First-principles data

In experiments on unstrained MnGeO3 (Pbca), the volume is 12.20 Å³/atom (diffraction). Within PBEsol, ilmenite-type manganese metagermanate (-3.6% uniaxial strain along [0001]) is found to have a volume per atom of 10.2 A^3/atom.

Nb3Ta2C5 [R-3m] was studied in PBE, where its volume per atom equals 11.2 A^3/atom.